Calculated properties

Sb2GaP2As (P3m1); PBEsol; volume 27.3 Å³ per atom
magnesium tin nitride (P3m1); PBE; volume 14.5 Å³ per atom
nickel; optB86b-vdW; volume 10.6 Å³ per atom [lab value: volume 10.94 Å³/atom (diffraction)]
Pb4Bi2S5Te2 (R-3m); LDA; volume 27.1 Å³ per atom
lanthanum oxyselenide (P-3m1), -3% (0001) biaxial strain; PBE; volume 20.2 Å³ per atom [lab value: unstrained La2O2Se (P-3m1): volume 20.44 Å³/atom (diffraction)]
TlScS2 (P63/mmc); PBEsol; volume 22.2 Å³ per atom
bcc iron (Im-3m), +2% (001) biaxial strain; MEAM (force field); volume 12.0 Å³ per atom [lab value: unstrained Fe (Im-3m): volume 11.64 Å³/atom (10 K, diffraction)]
AgGaTe2 (Ama2); PBEsol; volume 30.0 Å³ per atom [lab value: AgGaTe2 (I-42d): volume 29.51 Å³/atom (diffraction)]